Simulation summary

Formula	Symmetry	Case	Theory	Remark	Result	expt.
β′-MoO3	-	Te_Mo (site 1 of 2), site fraction 1/8	AM05	-	theoretical widest gap near the Fermi level 1.636 eV; theoretical gap between filled and empty levels 1.636 eV	undoped MoO3 (Pnma): optical gap 3.1 eV (commercial sample, approximate, optical absorption edge)
TiFeNiAl	F-43m	neutral Ti vacancy, 32-atom cell	LDA	-	density of states within about 0.4 eV of the Fermi level 0.786 states/eV per atom; spin polarisation near the Fermi level 0.22 %; net spin moment of the cell 2.299 μB; largest spin moment on one atom 0.434 μB	-
Ba3Ca	C2/m	neutral Ca-on-Ba antisite (site 1 of 3), 32-atom cell	PBEsol	-	mean outward shift of the defect site's first shell of neighbours -0.059 Å; largest shift of a host atom 0.081 Å	-
rhombohedral β-CuCNS	-	Pt_Cu, site fraction 1/8	MS-PBEl	-	theoretical widest gap near the Fermi level 2.011 eV	undoped CuCNS (beta, hexagonal (rhombohedral), R3m): band gap 3.6 eV (powder, UV-visible absorption)
Ti2CrIr	No. 225	-	PBEsol	-	net magnetic moment 0.14 μB/atom	-
Ta2WB2	P4/mbm	(100) surface, 18.2 Å film	PBEsol	-	work function 4.37 eV	-
Ni6In2C	Fm-3m	(111) surface, 4.3 Å film	LDA	doubtful: it includes the strain energy of another functional's geometry	surface energy 1.85 J/m2	-
MgTm	No. 221	-	MACE-MPA-0 (machine-learned potential)	-	formation energy -0.06 eV/atom	-
Sc2ZrGa2	No. 127	(101) facet, thickness t = 12.3 Å	HISS	doubtful: it includes the strain energy of another functional's geometry	surface energy 1.53 J/m2	-
WRh2Cu	-	(100) film, thickness ≈ 8 Å, indexed as {110} in the underlying tetragonal cell	PBEsol+DMFT	-	theoretical band gap 0.00 eV	-
PtNiS4	No. 10	-	HSE06+D3(BJ)	doubtful: it includes the strain energy of another functional's geometry	formation energy -0.42 eV/atom	-
Ag4TaNb3O12	No. 229	-	HSE06	-	volume 12.3 Å³/atom	-
AsTe2	No. 4	-	r2SCAN+D3(BJ)	-	theoretical gap between filled and empty levels 0.055 eV	-
Ag4TeS5	I4/m	-	HSE06	doubtful: it includes the strain energy of another functional's geometry	formation energy 0.08 eV/atom	-
ReCr2O6	P42/mnm	(100) surface, 9.0 Å film	vdW-DF-C09	-	net magnetic moment 0.67 μB/atom	-
AlSb	F-43m	Hg substituting for Al, 1 in 27	AM05	-	theoretical widest gap near the Fermi level 1.090 eV; theoretical gap between filled and empty levels 0.000 eV	undoped AlSb (F-43m): band gap 1.63 eV (300 K, bulk)